First-principles data

formula, symmetry, case, lab value, method, remark, calculated lowest direct bandgap [eV]
GeSc₂SeTe₃, Imm2, -, -, PBE0, -, 1.565
scandium bismuth aluminum oxide (Sc₂BiAlO₆), R3, on the lattice of Sc2InAlO6, -, hybrid DFT (HSE06), -, 4.167
half-Heusler AsLiZn, -, -, "band gap 1.51 eV (300 K, optical absorption edge)", hybrid DFT (HSE06), -, 1.897
yttrium scandium indium nitride (Y₂ScInN₄), R3m, -, -, DFT (r2SCAN), -, 1.901
monoclinic AlNbO₄, C2/m, +1% uniaxial strain along [100], -, HSE06@PBE, -, 5.862
SSeTe₂Zn₄, P3m1, -, -, B3LYP, -, 1.583
In3SbS3, R3c, -, -, DFT-PBEsol, -, 1.066
potassium lanthanum titanium oxide (KLaTi₂O₆), Amm2, "+2% uniaxial strain along [001], other dimensions held", -, DFT-PBE, -, 2.673
Ge₃N₄, P31c, "+3.6% uniaxial strain along [0001], other dimensions held", -, DFT (LDA), -, 2.147
B₆N₅P, R32, -, -, PBE0@PBE, -, 3.453
BaHfO₆SnSr, F4̄3m, -, -, HSE06@PBE, -, 5.930
aluminum telluride (Al₇Te₁₀), R32, "+1% biaxial strain in the (10-10) plane, other dimensions held", -, DFT (LDA), -, 1.333
Cd₃Se₂Te, P3m1, +2.25% uniaxial strain along [0001], -, DFT-PBE, doubtful: the gap is so narrow that the bands may be crossed or inverted, 0.039
alpha-LiAlO2, R-3m, +0.5% biaxial strain in the (11-20) plane, -, revPBE, -, 6.968
CFKO₃Sr, P6̄m2, on the lattice of KCaCO3F, "unstrained CFKO3Sr (P-6m2): optical gap 6.36 eV (single crystal, UV transmission cut-off wavelength)", vdW-DF-cx, -, 4.506
Bi₂GeSb₂Te₇, P3m1, -3% biaxial strain in the (0001) plane, -, HSE06@PBE, -, 0.633